As measured, Fe3Si (Fm-3m) has an ordered moment of 1.35 μB (DO3 ordered, for Fe, polarized neutron diffraction). LDA (VWN) predicts that gupeiite (triiron silicide) has an electronic density of states near the Fermi level (within about 0.2 eV) of 0.985 states/eV per atom, a mean Fermi velocity ⟨vF⟩ of 1.787 10⁵ m/s, a spin polarisation near the Fermi level of 25.25 % and a maximum local spin moment of 2.405 μB. SCAN gives Ba2NbSnO6 (barium niobium tin oxide) (space group P4/mmm) (-2.25% biaxial strain in the (001) plane) an electronic density of states near the Fermi level (within about 0.2 eV) of 0.304 states/eV per atom. PBE gives MnFe3B4 (manganese iron boride) (space group Pm) an electronic density of states near the Fermi level (within about 0.2 eV) of 0.601 states/eV per atom, a spin polarisation near the Fermi level of -67.96 % and a maximum local spin moment of 1.673 μB. WC gives intermetallic Ti2MoNbRu4 (space group Pmmm) (-1.2% biaxial strain in the (100) plane) an electronic density of states near the Fermi level (within about 0.2 eV) of 0.860 states/eV per atom. PBEsol gives LiZn4PBi2 (space group P4/mmm) (at 1.5 GPa) (remark: doubtful) an electronic density of states near the Fermi level (within about 0.2 eV) of 0.138 states/eV per atom. r2SCAN+rVV10 predicts that WSi3C4 (space group P3m1) has an electronic density of states near the Fermi level (within about 0.2 eV) of 0.220 states/eV per atom. LDA predicts that Fe3IrPt3Ni (space group P2/m) has an electronic density of states near the Fermi level (within about 0.2 eV) of 0.820 states/eV per atom, a spin polarisation near the Fermi level of -24.85 % and a maximum local spin moment of 2.881 μB. revTPSS gives Zr5C2N3 (space group I4/mmm) an electronic density of states near the Fermi level (within about 0.2 eV) of 0.264 states/eV per atom.